Simulation summary

formula; symmetry; theory; result; expt.
ZnCa3O4; I4/mmm, tetragonal; HSE06+BSE; BSE refractive index at 589 nm 2.042; -
SrZnO2; P3121; vdW-DF3-opt2; calculated VBM–CBM gap 2.23 eV; SrZnO2 (Pnma): band gap 3.95 eV (nanostructure, optical absorption edge)